Computed values

Crystal & Space group & System & Theory & Atomic volume [Å³/atom] & lab value \\
\hline
orthorhombic lanthanum titanium trioxide & Pnma & -0.8% [001] uniaxial strain & r²SCAN & 12.3 & unstrained LaTiO3 (Pnma): volume = 12.52 Å³/atom (diffraction) \\